First-principles data

Task: estimate the MACE-MPA-0 (machine-learned potential) result for Li$_{3}$Ga [Fm-3m] (fixed Li$_{3}$Ag cell).
Answer: bulk modulus 19 GPa

Task: estimate the DFT-LDA result for YCuCoP$_{2}$ [I-4m2] (-4.5% strain along the [001] axis, no transverse cell relaxation).
Answer: density of states within about 0.2 eV of the Fermi level 0.334 states/eV per atom, energy relative to the unstrained cell 25.77 meV/atom and uniaxial stress, positive in tension -14.16 GPa

Q: What does DFT (PBEsol) give for CuZn$_{2}$GaS$_{4}$ [I-42m]?
A: The lattice constant a is 5.336 Å, the lattice constant c is 10.62 Å, the density is 4.308 g/cm³ and the mean distance to the nearest neighbour is 2.294 Å.
When CuZn2GaS4 (I-42m) is measured, a = 5.363, c = 10.587 Å (299 K, diffraction).

Q: What does rev-vdW-DF2 give for ordered WSe$_{0.25}$Te$_{1.75}$ [P3m1]?
A: The lattice constant a is 3.505 Å, the lattice constant c is 27.98 Å, the density is 9.523 g/cm³ and the mean distance to the nearest neighbour is 2.707 Å.

Q: What does revTPSS give for CaSrZr$_{2}$O$_{6}$ [P4/mmm] (remark: doubtful: it includes the strain energy of another functional's geometry)?
A: The formation energy is -3.23 eV per atom.

Task: estimate the SevenNet-0 (machine-learned potential) result for LaYCu2O4 [C2/m].
Answer: bulk modulus 104 GPa

Q: What does DFT (PBEsol) give for BaFeO3 [Pm-3m] (no spin) (remark: doubtful)?
A: The density of states within about 0.4 eV of the Fermi level is 1.185 states/eV per atom and the energy relative to the ferromagnetic start is 924.3 meV per Fe atom.

Task: estimate the DFT-LDA result for ordered Ta$_{0.5}$Nb$_{0.5}$N [Pmm2] (Pmm2 ordered phase, 50% dissimilar pairs).
Answer: theoretical band gap 0.00 eV